Simulation summary

Task: estimate the GGA-PBEsol result for Sn2CdS3 (Cmmm) (Cmmm order).
Answer: bulk elastic modulus 66 GPa

Task: estimate the HSE result for AgY (Cmcm).
Answer: bulk elastic modulus 61 GPa
In the lab, AgY (Pm-3m) shows a bulk modulus of 70.1 GPa (single crystal, from measured single-crystal elastic constants).